Simulation summary

InN was studied in PBE (remark: doubtful), where its elastic constant C44 equals 45.51 GPa, its Voigt-Reuss-Hill Poisson ratio ν_VRH equals 0.314, its HV (empirical estimate) equals 7.788 GPa, its polycrystalline longitudinal sound velocity equals 5.345 km/s, its transverse sound velocity vt of the polycrystalline aggregate equals 2.786 km/s and its Debye temperature from elastic constants equals 367.6 K. Experimentally, it has a Vickers hardness of 11.2 GPa and a Debye temperature of 660 K (calorimetric, fit over narrow temperature range, heat capacity Debye fit). Experimentally, InN (P63mc) has a C44 of 55 GPa (film, grazing-incidence inelastic x-ray scattering).
L12 CrPt3 in Pm-3m was studied in LDA, where its wavenumber of the lowest-lying optical phonon at the Brillouin zone centre (negative if imaginary) equals 125.7 cm^-1.
Within PBE+U, Li2Mn3VO8 in Cmc2_1, orthorhombic is found to have an atomic volume of 10.3 Å3/atom.
NbTi3O8 in P2/m (-0.5% biaxial strain in the (010) plane) was studied in PBEsol, where its a-axis lattice constant equals 4.634 Å, its lattice constant b equals 2.965 Å, its unit-cell parameter c equals 9.275 Å, its density equals 4.750 g/cm^3, its ⟨dNN⟩ equals 1.961 Å and its shortest bond length from Ti to its first coordination sphere equals 1.931 Å.
Within PBEsol, SnPbSeTe in P21/m (-1.2% biaxial strain in the (100) plane) (remark: doubtful) is found to have a strain energy Es of 2.433 meV atom⁻¹.
Within MACE-MPA-0 (machine-learned potential), CoRuAl2 in P4/mmm (remark: without LO-TO splitting) is found to have a highest phonon wavenumber at q = 0 (without LO–TO splitting) of 356 cm^-1.
A freestanding sheet of BiSb5Se9 (+0.8% uniaxial strain in its plane, at right angles to a shortest lattice vector) was studied in LAK, where its electron affinity χ equals 4.55 eV.
Within AM05, PbFCl in F-43m is found to have an atomic volume of 23.3 Å3/atom. Experimentally, PbFCl (P4/nmm) has a volume of 20.31 Å³/atom (diffraction).